First-principles data

Compound & Space group & Case & Theory & Remark & Result & measured \\
\hline
cubic rhenium trioxide & #221 & P = 6 GPa & DFT (PBEsol) & - & DOS within ~0.2 eV of EF 0.206 states/eV per atom; mean Fermi speed 9.164 10⁵ m/s; isotropically averaged Drude plasma energy 5.947 eV; direction-averaged resistivity scaling figure of merit (ρ0λ) 12.73 10⁻¹⁶ Ω m² & ReO3 (Pm-3m) at ambient pressure: plasma energy = 5.5 eV \\
Sc3LaO6 & #146 & - & DFT (PBEsol) & - & volume per atom 12.5 Å³/atom & - \\
AlGa2PAs2 & #8 & - & PET-OMAD-S (machine-learned potential) & - & ΘD (elastic) 349.3 K & - \\
MoTaSi3C5 & #160 & - & PET-OMat-S (machine-learned potential) & - & Voigt–Reuss–Hill shear modulus 82.86 GPa; Hill-averaged Young's modulus 217.8 GPa; single-crystal elastic constant C11 338.1 GPa; single-crystal elastic constant C12 111.1 GPa; single-crystal elastic constant C13 118.1 GPa; single-crystal elastic constant C33 392.0 GPa & - \\
magnesium tantalate & #12 & - & DFT (PBEsol) & - & ΘD (elastic) 373.3 K & - \\
Be2Cd6Se5Te3 & #156 & - & PET-OMat-S+D3(BJ) (machine-learned potential) & - & Voigt–Reuss–Hill shear modulus 13.77 GPa; Hill-averaged Young's modulus 37.73 GPa; single-crystal elastic constant C11 60.76 GPa; single-crystal elastic constant C12 39.11 GPa; single-crystal elastic constant C13 35.81 GPa; single-crystal elastic constant C33 102.1 GPa & - \\
Cd3MgTe4 & #156 & with the lattice vectors of MgZn3Te4 & r2SCAN meta-GGA & without LO-TO splitting & highest Γ-point phonon frequency 316 cm⁻¹ & - \\
MgSrBaAs2 & #36 & - & r2SCAN meta-GGA & - & volume per atom 30.6 Å³/atom & - \\